Formula & Space group & lab value & Theory & Remark & Result \\
\hline
ordered Sc0.5In0.5N & #129 & - & PET-MAD-S 1.6 (machine-learned potential) & - & G_Hill 122.3 GPa; Young's modulus E in the Hill approximation 302.6 GPa; C11 375.7 GPa; C12 69.57 GPa; C13 131.6 GPa; C33 308.8 GPa \\
zinc-blende GaSb & - & shear modulus = 34.2 GPa (isotropic average of measured elastic constants), Young's modulus = 88 GPa (zincblende, isotropic polycrystal average), C11 = 88.5 GPa (ZnS type, single crystal, adiabatic), C12 = 40.33 GPa (298 K, ultrasonic wave velocities), C44 = 43.4 GPa, Poisson's ratio = 0.3 (sphalerite) & DFT (PBE) & - & G_Hill 29.06 GPa; Young's modulus E in the Hill approximation 71.67 GPa; C11 72.41 GPa; C12 30.95 GPa; C44 36.43 GPa; νH 0.233 \\
Ta4Ag & #139 & - & SevenNet-l3i5 (machine-learned potential) & doubtful: it relaxed to a cell whose proportions differ from the given one's by over 8% & G_Hill 29.91 GPa; Young's modulus E in the Hill approximation 85.45 GPa; C11 219.4 GPa; C12 180.9 GPa; C13 196.0 GPa; C33 211.9 GPa \\
Cu & Fm-3m & shear modulus = 45.5 GPa (polycrystal, 291 K, worked, oscillation method), Young's modulus = 117 GPa (fcc), C11 = 169 GPa (fcc), C12 = 121 GPa (single crystal, 300 K), C44 = 75 GPa (single crystal, 300 K), Poisson's ratio = 0.33 (fcc, polycrystal) & DFT-LDA & doubtful & G_Hill 65.20 GPa; Young's modulus E in the Hill approximation 176.4 GPa; C11 243.9 GPa; C12 176.8 GPa; C44 101.5 GPa; νH 0.352 \\
ordered MnCd0.5Zn0.5 & #123 & - & PET-OMat-S (machine-learned potential) & - & G_Hill 42.76 GPa; Young's modulus E in the Hill approximation 108.6 GPa; C11 124.2 GPa; C12 35.56 GPa; C13 71.77 GPa; C33 107.8 GPa \\
LiBiO3 & #167 & - & DFT (PBEsol) & - & G_Hill 64.25 GPa; Young's modulus E in the Hill approximation 162.7 GPa; C11 206.2 GPa; C12 75.99 GPa; C13 79.09 GPa \\
Sb2Te2S & R3m & - & rev-vdW-DF2 & - & G_Hill 25.77 GPa; Young's modulus E in the Hill approximation 64.59 GPa; C11 83.27 GPa; C12 25.76 GPa; C13 30.54 GPa \\
NdFeCuSi3 & #187 & - & PET-OMat-S (machine-learned potential) & - & G_Hill 64.37 GPa; Young's modulus E in the Hill approximation 165.1 GPa; C11 190.6 GPa; C12 88.74 GPa; C13 75.62 GPa; C33 291.4 GPa \\
4H-Ge & - & Ge (Fd-3m): shear modulus = 56.46 GPa; Ge (diamond, Fd-3m): Young's modulus = 136 GPa (isotropic polycrystal average) & DFT (PBE) & - & G_Hill 42.85 GPa; Young's modulus E in the Hill approximation 103.6 GPa; C11 118.9 GPa; C12 28.22 GPa; C13 26.84 GPa; C33 133.2 GPa \\
Fe2Co5 & #139 & - & EAM (force field) & - & G_Hill 49.56 GPa; Young's modulus E in the Hill approximation 134.5 GPa; C11 261.0 GPa; C12 65.49 GPa; C13 145.7 GPa; C33 178.4 GPa \\
TaTiSiGe & #6 & - & PET-OMat-S (machine-learned potential) & - & G_Hill 74.79 GPa; Young's modulus E in the Hill approximation 193.9 GPa; νH 0.296; polycrystalline longitudinal sound velocity 5.460 km/s; vt (polycrystal) 2.937 km/s; elastic Debye temperature θD 389.2 K \\
RuNbO4 & #65 & - & MACE-MPA-0 (machine-learned potential) & - & G_Hill 58.79 GPa; Young's modulus E in the Hill approximation 160.9 GPa; νH 0.368; polycrystalline longitudinal sound velocity 6.785 km/s; vt (polycrystal) 3.099 km/s; elastic Debye temperature θD 458.5 K \\
NaHgP & P63mc & - & PET-OMAD-S (machine-learned potential) & - & G_Hill 16.39 GPa; Young's modulus E in the Hill approximation 42.08 GPa; C11 99.76 GPa; C12 35.03 GPa; C13 6.99 GPa; C33 38.06 GPa \\
Cd3HgSTe3 & #6 & - & Stillinger-Weber (force field) & - & G_Hill 20.75 GPa; Young's modulus E in the Hill approximation 54.22 GPa; νH 0.306; polycrystalline longitudinal sound velocity 3.439 km/s; vt (polycrystal) 1.817 km/s; elastic Debye temperature θD 191.6 K \\
TiNb2TaC4 & #10 & - & MACE-MPA-0 (machine-learned potential) & - & G_Hill 200.3 GPa; Young's modulus E in the Hill approximation 498.4 GPa; νH 0.244; polycrystalline longitudinal sound velocity 8.250 km/s; vt (polycrystal) 4.800 km/s; elastic Debye temperature θD 711.9 K \\
ordered In0.5Ga0.5Te & #187 & - & MACE-MPA-0+D3(BJ) (machine-learned potential) & - & G_Hill 11.98 GPa; Young's modulus E in the Hill approximation 30.48 GPa; C11 54.13 GPa; C12 21.34 GPa; C13 8.16 GPa; C33 30.24 GPa \\
wurtzite Si0.5Ge0.5 & - & - & PET-OMAD-S (machine-learned potential) & - & G_Hill 47.15 GPa; Young's modulus E in the Hill approximation 117.5 GPa; relative energy vs. the Imm2 polymorph 4.47 meV per atom \\
ordered Mg0.2Zn0.8O & #160 & - & rigid-ion Morse (force field) & - & G_Hill 36.22 GPa; Young's modulus E in the Hill approximation 100.3 GPa; C11 216.4 GPa; C12 118.1 GPa; C13 100.4 GPa; C33 233.7 GPa \\
La3Ir8Ag & #160 & - & PET-MAD-S 1.6 (machine-learned potential) & - & G_Hill 51.22 GPa; Young's modulus E in the Hill approximation 139.6 GPa; C11 239.6 GPa; C12 139.9 GPa; C13 121.6 GPa; C33 275.9 GPa \\
Sc2PbSi & #31 & - & PET-OMat-S (machine-learned potential) & - & G_Hill 38.98 GPa; Young's modulus E in the Hill approximation 98.44 GPa; νH 0.263; polycrystalline longitudinal sound velocity 4.452 km/s; vt (polycrystal) 2.525 km/s; elastic Debye temperature θD 297.9 K \\
LiFeBiNbO6 & #6 & - & CHGNet 0.3.0 (machine-learned potential) & - & G_Hill 25.59 GPa; Young's modulus E in the Hill approximation 64.66 GPa; νH 0.263; polycrystalline longitudinal sound velocity 3.874 km/s; vt (polycrystal) 2.196 km/s; elastic Debye temperature θD 298.7 K \\
zinc-blende BeS & F-43m & - & r2SCAN+D4 & - & G_Hill 70.06 GPa; Young's modulus E in the Hill approximation 170.5 GPa; C11 166.9 GPa; C12 66.96 GPa; C44 87.85 GPa \\
Cs2YTa2O8 & P4/mmm & - & SevenNet-0 (machine-learned potential) & - & G_Hill 19.89 GPa; Young's modulus E in the Hill approximation 53.30 GPa; C11 176.8 GPa; C12 8.90 GPa; C13 27.14 GPa; C33 63.67 GPa \\
BaMg2Bi2 & P-3m1 & - & PET-OMat-S (machine-learned potential) & - & G_Hill 18.73 GPa; Young's modulus E in the Hill approximation 47.06 GPa; C11 58.11 GPa; C12 19.94 GPa; C13 19.65 GPa; C33 54.96 GPa \\